We ran r2SCAN+SOC on MgAg$_2$SiSe$_4$ (I-42m) (+1.5% [001] uniaxial strain) and found that its volume is 25.2 Å³ per atom. In experiments on unstrained ReO3 (Pm-3m), the volume is 13.02 Å³/atom (diffraction). When cubic ReO3 (Pm-3m) (+0.5% uniaxial strain along [111]) is calculated with DFT (PBEsol), the volume is 13.2 Å³ per atom. As measured, GeF4 (I-43m) at ambient pressure has a volume of 16.50 Å³/atom (diffraction). We ran PBEsol+D3 on GeF$_4$ (tetrafluorogermane) (I-43m) (at p = 4 GPa) and found that its volume is 12.9 Å³ per atom. In the lab, WN (P-6m2) shows a volume of 10.23 Å³/atom (diffraction). We ran optB86b-vdW on WN (tungsten mononitride) (P6$_3$mc) and found that its volume is 11.8 Å³ per atom. We ran r2SCAN+rVV10 on VFe$_4$AlSi$_2$ (R-3m) ((10-10)-plane biaxial strain: -1.5%) and found that its volume is 10.4 Å³ per atom. When ordered MoS$_{0.5}$Te$_{1.5}$ (P-3m1) is calculated with optPBE-vdW, the volume is 24.7 Å³ per atom. When SrAg2Zn (R3m) is calculated with vdW-DF-cx, the volume is 23.7 Å³ per atom. When ZnAl$_2$SnO$_6$ (P-3m1) ((0001)-plane biaxial strain: +2.4%) is calculated with rev-vdW-DF2, the volume is 11.3 Å³ per atom.